{"formula": "rhombohedral aluminum(III) oxide", "sg": "R3m, No. 160", "case": "uniaxial strain ∥ [0001]: +1.2%", "xc": "PBEsol", "mean transverse strain ε_trans [%]": -0.187}
{"formula": "tetragonal SnPbK2I6", "sg": "P4/mmm, No. 123", "xc": "PBE", "density [g/cm3]": 3.827, "mean nearest-neighbor separation [angstrom]": 3.398, "a-axis lattice constant [angstrom]": 6.325, "unit cell dimension c [angstrom]": 12.64, "mean K-site bond distance (CN = 12) [angstrom]": 4.472}
{"formula": "rhombohedral ordered Mg0.5Cd0.5Sn0.5Ge0.5O3", "sg": "R3, No. 146", "xc": "optB88-vdW", "calculated lowest direct band-gap energy E_dir [eV]": 1.759}
{"formula": "cubic Ga2NiLi", "sg": "Fm-3m, No. 225", "xc": "PBEsol", "D(E) averaged from about 0.2 eV below to about 0.2 eV above E_F [states/eV per atom]": 0.242, "Fermi-surface average of v_F [10⁵ m/s]": 9.755, "modulus of rigidity (Hill average) [GPa]": 53.92, "VRH-averaged elastic modulus E [GPa]": 138.2, "C11 [GPa]": 137.9, "C12 [GPa]": 89.10}
{"formula": "orthorhombic RuBi2PbO6", "sg": "Pmm2, No. 25", "xc": "TPSS", "D(E) averaged from about 0.2 eV below to about 0.2 eV above E_F [states/eV per atom]": 0.203}
{"formula": "Sn3As4", "sg": "I-43d", "xc": "PBE", "relative total energy (P63/m phase taken as zero) [meV per atom]": -36.95}
{"formula": "SnGeSi2O8", "sg": "P3", "xc": "PBE", "electron effective mass [mₑ]": 0.65}
{"formula": "trigonal ordered Sn0.5Ge0.5", "sg": "P3m1, No. 156", "case": "uniaxial strain ∥ [0001]: -3.6%", "xc": "PBEsol", "a-axis lattice constant [angstrom]": 4.347, "unit cell dimension c [angstrom]": 13.71, "density [g/cm3]": 5.665, "mean nearest-neighbor separation [angstrom]": 2.583, "minimum first-shell distance around Ge [angstrom]": 2.464, "longest Ge–X distance (X = first-shell neighbor) [angstrom]": 2.636}
{"formula": "ScTaC2", "sg": "R-3m", "xc": "PBE", "D(E) averaged from about 0.2 eV below to about 0.2 eV above E_F [states/eV per atom]": 0.145}
{"formula": "orthorhombic SnSi2C3", "sg": "Cmc21, No. 36", "xc": "PBEsol", "V/N [A^3/atom]": 11.9}
{"formula": "rutile-type BeF2", "sg": "P42/mnm", "xc": "PET-OMat-S (machine-learned potential)", "V/N [A^3/atom]": 7.9, "measured": "BeF2 (P6222): volume = 12.43 Å³/atom (diffraction)"}
{"formula": "orthorhombic Mo3W2Nb", "sg": "Cmm2, No. 35", "case": "-1.5% equibiaxial strain in (010)", "xc": "PBE", "V/N [A^3/atom]": 16.0}